Calculated properties

MnSbSe2I (C2/m, #12), magnetic moments reversed on every other (001) plane | DFT (LDA) | volume 25.2 Å3/atom; vs experiment: MnSbSe2I (C2/m): volume 27.15 Å³/atom (153 K, diffraction)
ZnScZr2 (Pmm2), at 6 GPa | vdW-DF-C09 | volume 18.8 Å3/atom
bcc Sb | DFT (PBEsol) | volume 25.9 Å3/atom; vs experiment: Sb (R-3m): volume 30.20 Å³/atom (diffraction)
Ge8S3Se2Te3 (C2/m), at 4.5 GPa | DFT (r2SCAN) | volume 21.3 Å3/atom
Fe2Pt2PdNi3 (Pmm2), -4.5% uniaxial strain along [001] | PET-OMat-S (machine-learned potential) | volume 12.6 Å3/atom
calcite-type NaNO3, under an applied pressure of 3 GPa | PET-MAD-S 1.6 (machine-learned potential) | volume 11.2 Å3/atom; vs experiment: NaNO3 (R-3c) at ambient pressure: volume 12.48 Å³/atom (293 K, diffraction)
GeF4 (I4/mmm, #139), under an applied pressure of 2 GPa | r²SCAN+D3(BJ) | volume 10.7 Å3/atom; vs experiment: GeF4 (I-43m) at ambient pressure: volume 16.50 Å³/atom (diffraction)
NaSb (P4/mmm), +1% biaxial strain in the (001) plane | PET-OMat-S (machine-learned potential) | volume 26.7 Å3/atom; vs experiment: unstrained NaSb (P21/c): volume 29.80 Å³/atom (diffraction)
TaP (I4_1md, #109), uniaxially strained by -1.6% along [100] | rSCAN | volume 15.6 Å3/atom
TiMoS4 (Pm, #6) | GFN1-xTB (tight binding) | volume 17.4 Å3/atom
LaZnSbS (P4/nmm, #129), ε_biax = -4.5% in the (100) plane | DFT (PBE) | volume 24.8 Å3/atom
ordered Hf0.25Zr0.75O2 (Cmmm, #65) | PET-MAD-S 1.6+D3(BJ) (machine-learned potential) | volume 12.7 Å3/atom
Na2PO8Cl (P3) | MACE-MPA-0 (machine-learned potential) | volume 24.9 Å3/atom
ZrTaGe2 (Pmm2, #25) | DFT (PBE) | volume 18.4 Å3/atom
BaMnF5 (P2_12_12_1, #19) | PBE+U | volume 15.9 Å3/atom; vs experiment: volume 14.30 Å³/atom (diffraction)
BP (Fmm2, #42) | rev-vdW-DF2 | volume 16.4 Å3/atom; vs experiment: BP (F-43m): volume 11.68 Å³/atom (diffraction)
alpha-Ti, uniaxially strained by +1.5% along [0001] | EAM (force field) | volume 17.8 Å3/atom; vs experiment: unstrained Ti (P63/mmc): volume 17.64 Å³/atom (diffraction)
CaTi4S8 (R-3m), +2% uniaxial strain along [11-20] | DFT (PBE) | volume 21.5 Å3/atom
CoPtNi2Al4 (I4/mmm, #139), ε_biax = -0.5% in the (001) plane | EAM (force field) | volume 13.4 Å3/atom
CuInGeSe4 (I-4, #82), ε_biax = -2% in the (001) plane | PBE+D3(BJ) | volume 24.7 Å3/atom
Nb2O5 (Pmm2, #25), ε_biax = +1.5% in the (001) plane | DFT (PBE) | volume 12.9 Å3/atom; vs experiment: unstrained Nb2O5 (C2/c): volume 11.91 Å³/atom (diffraction)
ordered InTe0.5Se0.25S0.25 (P3m1, #156) | PBE+D3(BJ) | volume 31.6 Å3/atom
spinel FeCr2S4, under an applied pressure of 5 GPa | PET-OMat-S (machine-learned potential) | volume 16.4 Å3/atom; vs experiment: FeCr2S4 (Fd-3m) at ambient pressure: volume 17.85 Å³/atom (diffraction)
Ta2Nb3VN6 (P3m1, #156), uniaxially strained by +3% along [1-100] | DFT (PBEsol) | volume 10.5 Å3/atom